{"formula": "CuAs2O4", "sg": "P42/mbc", "xc": "LAK", "calculated least direct gap [eV]": 2.00}
{"formula": "GdRh2", "sg": "Fd-3m", "xc": "PET-OMat (a learned potential that was trained on PBE), at its own relaxed structure and not DFT's", "formation energy [eV/atom]": -0.70, "experimental value": "formation enthalpy -196 kJ/mol (give or take 0.017, by direct synthesis calorimetry)"}
{"formula": "rock-salt lanthanum monosulfide", "xc": "r2SCAN+rVV10", "formation energy [eV/atom]": -2.47, "experimental value": "formation enthalpy -472.4 kJ/mol, or -2.448 eV/atom (cubic, 298 K)"}
{"formula": "Mo2Bi2O9", "sg": "#14", "xc": "HSE06, corrected for spin-orbit coupling", "calculated band gap [eV]": 3.69, "experimental value": "optical gap 2.7 eV (direct transition assumed, diffuse reflectance Tauc plot)"}